Formula  Space group  Case  Method  Bulk modulus B0 [GPa]  observed
rucklidgeite (PbBi2Te4)  R-3m  spin polarisation off  r²SCAN+rVV10  33  PbBi2Te4 (R-3m): bulk modulus = 41.5 GPa (powder, synchrotron X-ray diffraction in a diamond anvil cell)
tetragonal FeGa3  P42/mnm  -  r2SCAN meta-GGA  118  -
B2 PdAl  Pm-3m  -  DFT (PBEsol)  172  -
cubic Sr2MgWO6  Fm-3m  -  r2SCAN meta-GGA  146  -
C6H9AsO6  R3c  -  r²SCAN+rVV10  12  -
rhombohedral Gd5N  R-3m  -  r²SCAN+rVV10  47  -
tetragonal PbLa2O2  I4/mmm  -  r²SCAN+rVV10  57  -
tetragonal Hf3Sn  I4/mmm  -  r²SCAN+rVV10  121  -
LaOs4Sb12  Im-3  -  r²SCAN+rVV10  115  -
tetragonal Sr2Bi  I4/mmm  -  r2SCAN meta-GGA  27  -
orthorhombic Sr4Ni  Cmce  -  r²SCAN+rVV10  16  -
Nb5C2  C2/c  -  r2SCAN meta-GGA  221  -